| Formula | Symmetry | Case | Method | Remark | Result | measured |
|---|---|---|---|---|---|---|
| TiCrAs | P-62m | double counting: fixed, bands: r2scan, kelvin: 600 | r²SCAN+DMFT at 600 K with a fixed double counting, paramagnetic | - | gap in the paramagnetic DMFT spectral function 0.0 eV; DMFT persistent local moment 1.09 Bohr magnetons; instantaneous local moment from dynamical mean-field theory 2.3 Bohr magnetons | - |
| CaFeCuAs2 | P3m1 | - | r2SCAN | - | cell volume per atom 19.5 Å³ per atom | - |
| LaMgTiN3 | C2/c | - | PET-MAD, harmonic, on a structure that the potential relaxed and DFT didn't | - | lowest zone-center optical phonon frequency (MLIP, imaginary shown as negative) -58 cm-1; maximum phonon frequency at Γ from a machine-learned interatomic potential (no NAC) 688 cm-1; lowest phonon frequency at cell-doubling wavevectors from a machine-learning potential (negative if imaginary) -39 cm-1; MLIP minimum phonon frequency ω_min (negative if imaginary, otherwise 0) -58 cm-1; upper limit of the phonon spectrum predicted by an ML potential 736 cm-1 | - |
| Cd3Cr8GeS16 | P-4m2, no. 115 | - | HSE06 | - | computed E_g 0.73 eV | - |
| LiCuMgCrO4 | Cm | - | r²SCAN+U | the magnetic order is undecided | largest atom-resolved magnetic moment 2.42 Bohr magnetons; volume magnetization μ_0M 0.00 T; energy of the lowest non-ferromagnetic order relative to the ferromagnetic state -20 meV per magnetic atom | - |
| BaYO(BO3) | Pmma, no. 51 | - | r2SCAN | - | net spin moment 0.00 μ_B/atom | - |
| Ca4As6O19 | I23, no. 197 | - | r2SCAN | - | bulk modulus B_0 129 GPa | - |
| HoCoFeCl7 | C2/m, no. 12 | - | r²SCAN+U+rVV10 | - | heat of formation -1.72 eV atom⁻¹ | - |
| KFe2(HSeO3)(SeO3)3 | P2 | - | r²SCAN+U | - | bulk modulus B_0 44 GPa | - |
| Sc3Al5O12 | Ia-3d, no. 230 | - | r2SCAN | - | bulk modulus B_0 194 GPa | - |
| Ti3VNi2 | Fd-3m, no. 227 | double counting: fixed, bands: pbesol, kelvin: 600 | PBEsol+DMFT at 600 K with a fixed double counting, paramagnetic | - | gap in the paramagnetic DMFT spectral function 0.0 eV; DMFT mass renormalization 1.32; coefficient of the T-linear electronic heat capacity per formula unit in DMFT 24.9 mJ/(mol K²); largest PM-state long-lived site magnetic moment along one axis calculated with DMFT 0.39 Bohr magnetons; highest DMFT-calculated instantaneous local moment along the quantization axis 1.96 Bohr magnetons | - |
| SrAg3GaSe4 | Fdd2 | - | r2SCAN | - | heat of formation -0.78 eV atom⁻¹ | - |
| CaMnO3 | Cmcm, no. 63 | - | r2SCAN | - | heat of formation -2.58 eV atom⁻¹ | CaMnO3 (Pnma): formation enthalpy = -1238 kJ/mol (powder) |
| YAgOTe | P4/nmm | - | r2SCAN | - | net spin moment 0.00 μ_B/atom | - |
| Ta8MnB18 | R-3m, no. 166 | double counting: fixed, bands: r2scan, kelvin: 600 | r²SCAN+DMFT at 600 K with a fixed double counting | - | relative DMFT spectral weight of the magnetic ions at the poorer gap edge (taken as 0 for no gap or a gap set by a wide band) 0.00 % | - |
| NbRh3Bi12 | R-3, no. 148 | - | r2SCAN | - | heat of formation -0.03 eV atom⁻¹ | - |